Calculated properties

Calculations on TiMoRu6 (space group P-6m2) (+1.6% biaxial strain in the (11-20) plane, other dimensions held) with DFT-PBEsol yield a density of states N(E) averaged over approximately EF ± 0.2 eV of 1.314 states/eV per atom, an E(ε) − E(0) of 13.85 meV atom⁻¹ and an avg. in-plane stress (+ = tension) of 10.06 GPa.
With LDA (VWN), we obtain for rock-salt MnO (space group Fm-3m) (remark: not the ground state) a calculated electronic band gap of 0.00 eV. In experiments on it, the band gap is 3.6 eV (manganosite).
Calculations on FeAu₇ (space group I4/mmm) with DFT-PBEsol yield a lattice constant a of 5.715 Å, a cell parameter along the c axis of 8.108 Å, a calculated density of 17.99 g/cm³, an average nearest-neighbor distance ⟨dNN⟩ of 2.858 Å, a shortest Fe–neighbor distance in the first coordination shell of 2.858 Å and a longest Fe bond length in the first coordination shell of 2.862 Å.
Calculations on FeNiB2 (space group Amm2) (-1.5% biaxial strain in the (001) plane) with DFT-PBEsol yield a calculated electronic band gap of 0.00 eV.
With DFT-PBEsol, we obtain for InGaAl₃P₅ (space group Imm2) ((010) biaxial strain, ε = -1.2%) an electron band mass of 0.37 m_0.
With DFT-r2SCAN, we obtain for Hf3TiO8 (space group Cmmm) a calculated electronic band gap of 2.09 eV.
With rVV10, we obtain for InSc₅N₅Sb (space group P3m1) a c33 of 144.2 GPa and a c44 of 38.05 GPa.
With DFT-PBE, we obtain for AlNbO₄ (space group P4̄m2) (remark: doubtful) a mh* (harmonic average over directions) of 1.047 m_0.
With DFT-PBE, we obtain for Pb₃ZnS₂Te₂ (space group P4/mmm) a mean atomic volume of 29.2 Å³/atom.
Calculations on TiNbRu₄IrAl₃ (space group Amm2) ((100) biaxial strain, ε = -2.25%) with DFT-PBEsol (remark: doubtful) yield a density of states N(E) averaged over approximately EF ± 0.2 eV of 0.394 states/eV per atom.
With PET-OMAD-S (machine-learned potential), we obtain for SrAg₂Zn₂ (space group I4/mmm) an E_form of -0.20 eV atom⁻¹.
Calculations on Hf3Ti2NbN6 (space group Amm2) (+1.5% uniaxial strain along [100]) with DFT-PBEsol yield a lattice constant a of 4.473 Å, a length of lattice vector b of 4.397 Å, a cell parameter along the c axis of 13.19 Å, a calculated density of 10.34 g/cm³, an average nearest-neighbor distance ⟨dNN⟩ of 2.142 Å and a shortest Ti–neighbor distance in the first coordination shell of 2.133 Å.
With SevenNet-l3i5 (machine-learned potential), we obtain for rock-salt BP a bulk modulus of 89 GPa. In experiments on BP (zinc blende, F-43m), the bulk modulus is 173 GPa (elastic measurements).
Calculations on CoPt (space group Pm3̄m) with WC yield a density of states N(E) averaged over approximately EF ± 0.2 eV of 1.686 states/eV per atom, a mean Fermi speed of 2.420 10⁵ m/s, a spin polarisation near the Fermi level of -85.35 % and a max. atomic spin moment ms of 1.931 μ_B. In the lab, CoPt (CuAuI type, P4/mmm) shows an ordered moment of 1.6 μB (for Co, ordered).
With DFT-PBE, we obtain for CaMgH4 (space group P21/m) (-2.25% biaxial strain in the (010) plane) (remark: without LO-TO splitting) a highest phonon wavenumber at q = 0 (without LO–TO splitting) of 1379 1/cm.
Calculations on C (space group R3̄) with DFT-PBEsol yield a mean atomic volume of 5.6 Å³/atom. Experimentally, C (Fd-3m) has a volume of 5.67 Å³/atom (293 K, diffraction).